Calculated properties

Cs2Li2SiO4 (space group P-1, no. 2) | DFT (r2SCAN) | atomic volume 16.0 Å³/atom
RbCaIBr2 (space group P4mm, no. 99) | r²SCAN+rVV10 | bulk modulus K 19 GPa
chalcopyrite MgSnAs2, temperature: 300, doping: 20 | a constant relaxation time in r²SCAN with spin-orbit coupling | constant-relaxation-time thermoelectric power for 10²⁰ holes/cm³ at room temperature 132 μV K⁻¹
BaPd3As (space group Imma, no. 74) | DFT (r2SCAN) | rigidity modulus 27 GPa | modulus of elasticity in tension 74 GPa
cubic SrSnO3 (space group Pm-3m) | DFT (r2SCAN) | energy of the next band above the CBM at the same k-point, relative to the CBM 3.67 eV | minimum splitting between the top two valence bands near the VBM 0.00 eV | minimum eigenvalue of the hole effective-mass tensor 1.88 m0 | highest hole effective mass in any crystal direction 1.88 m0 | magnitude of the exchange splitting of the valence band edge 0.00 eV | splitting between the top two valence bands at the VBM 0.00 eV
Lu3Se2S2 (space group C2/m, no. 12) | r²SCAN+rVV10 | mass density 7.50 g/cm^3 | energy relative to competing phases 18 meV/atom | cohesive energy E_c 5.79 eV/atom | density of states at the Fermi level 0.26 per eV per atom
AsTeSe2 (space group P1, no. 1), gap: HSE06, wavelength: 589, thickness: 500 | r²SCAN with independent particles and HSE06's gap | polarization anisotropy of the absorption onset 0.07 eV | absorption coefficient at 589 nm 4.82 per μm | theoretical maximum solar cell efficiency for a film 500 nm thick 19.4 % | ε_∞ (IPA) 7.27
double perovskite Ba2DyReO6 | r²SCAN, at 300 K with vibrations | vibrationally corrected r²SCAN volume at room temperature 14.87 Å³/atom
InAlO3 (space group P63/mmc, no. 194) | a thermal average over PBEsol's bands (fitted to HSE06's) | m*_h,cond (HSE06 bands) 1.871 m0
Sc3Hf2N4 (space group C2/m, no. 12), (31-2) slab | DFT (r2SCAN) | work function φ 2.86 eV
V8Ru (space group R-3, no. 148) | DFT (r2SCAN) | bulk modulus K 198 GPa
Sc3Se2S2 (space group C2/m, no. 12), (001) slab | DFT (r2SCAN) | surface formation energy 0.48 J/m2
Sb3AsTe6 (space group P21/m, no. 11) | r²SCAN+rVV10 | atomic volume 33.6 Å³/atom
La2Pd3Si (space group Pmm2, no. 25), (110) slab | DFT (r2SCAN) | surface formation energy 0.99 J/m2
Ag2AsS2 (space group Pc) | r²SCAN+rVV10 | mass density 5.64 g/cm^3 | energy relative to competing phases -9 meV/atom | cohesive energy E_c 3.27 eV/atom; vs experiment: density = 5.61 g/cm³ (dervillite)
Cu2HgSiS4 (space group I-42m) | hybrid DFT (HSE06) | computed direct gap E_g^dir 1.57 eV
Gd5S7 (space group C2/m, no. 12) | r²SCAN+rVV10 | rigidity modulus 40 GPa | modulus of elasticity in tension 102 GPa
sulvanite Cu3NbS4 (space group P-43m, no. 215) | r²SCAN+rVV10 | atomic volume 20.1 Å³/atom; vs experiment: volume = 20.80 Å³/atom (294 K, diffraction)
Cu2ZnGeTeS3 (space group P1, no. 1), temperature: 600, bands: hse06, carriers: electrons, doping: 19 | AMSET without the carriers' screening of phonons (r²SCAN's bands fitted to HSE06's, with spin-orbit coupling) | electron mobility at 600 K (AMSET) 159 cm2/V·s | AMSET electron mobility along the second-best axis at 600 K 156 cm2/V·s | fraction of electron scattering due to polar phonons in the pure crystal at 600 K 89 % | intrinsic electron–polar-phonon scattering rate at 600 K 33.7 per ps | AMSET carrier mobility at an n-type doping level of 10¹⁹ cm⁻³ and T = 600 K 98 cm2/V·s | electrical conductivity σ calculated with AMSET for 10¹⁹ cm⁻³ electron doping at 600 K 157 S/cm
La2Ti2O7 (space group Cmc21), (010) surface | DFT (r2SCAN) | ionization potential (IP) 6.75 eV
Cu2SnSe2S (space group Cmc21, no. 36) | DFT (r2SCAN) | r2SCAN BTE mean free path Λ_50 at 50% thermal conductivity accumulation at room temperature 241.0 nm | τ_4ph⁻¹/τ_tot⁻¹ for heat-carrying modes (r2SCAN-BTE, T = 300 K) 18.1 %
monoclinic ZrO2 (space group P21/c) | DFT (r2SCAN) | optical dielectric constant 4.85 | frequency of the lowest-lying optical mode 102 cm-1 | maximum phonon frequency ω_max at Γ (with NAC) 806 cm-1 | maximum principal refractive index n_max 2.24 | max. principal BEC of Zr 5.76 e; vs experiment: ZrO2 (phase not stated): electronic permittivity = 4.8 (from refractive index squared)
orthorhombic perovskite NdRhO3 | r²SCAN with the gap of HSE06, with independent particles | imaginary part of the film's refractive index at 193 nm 0.93 | n_film(193 nm) 2.43
CuBr2 (space group C2/m) | r²SCAN+rVV10 | atomic volume 25.1 Å³/atom; vs experiment: volume = 25.58 Å³/atom (293 K, diffraction)